Computed values

formula, space group, case, method, remark, calculated band-gap energy [eV], measured
Ca3Mg6Sb2PAs3, P31m, -, GW (G0W0 from r2SCAN), -, 2.19, -
Pb2MgZnSe4, Pm, -, LDA, -, 1.32, -
Hg3Sn3S2Te4, P4mm, -, r2SCAN, -, 0.00, -
AlSBr, R3m, -, evGW0@PBEsol, -, 4.65, -
PbBeZn2S4, P3m1, -, PBEsol, -, 0.26, -
Sb4MnSe8, R-3m, +2.4% biaxial strain in the (0001) plane, HSE06, -, 0.00, -
2H-copper aluminum oxide, -, +0.8% strain applied along the [11-20] axis, DD-r2SCANH, -, 3.82, -
Fe7Ni3, C2/m, +1% strain applied along the [001] axis, HSE06, -, 0.00, -
BaLaKS3, Cmcm, -, PBEsol, doubtful: the cell's symmetry or starting geometry may have kept it from a lower structure, 2.16, -
Y2CoAuO6, R-3, -, M06-SX, doubtful, 2.00, -
V7Li, I4/mmm, -, r2SCAN, -, 0.00, -
Ag2InBi3, Amm2, under biaxial strain of +1.5% in the (001) plane, MGGAC, -, 0.00, -
ordered Ga0.5Al0.5Se, I4/mcm, "(001)-plane biaxial strain: +1.5%, cell clamped out of plane", HSE06, -, 0.66, -
Ru2NiAl2, I4mm, -1.2% strain applied along the [001] axis, LAK, -, 0.00, -
Y3Ga5O12, Ia-3d, -, HSE06, -, 5.36, "optical gap 5.93 eV (8 K, host exciton peak)"
LiCuGa2Se2S2, C2, -, PBEsol, -, 1.22, -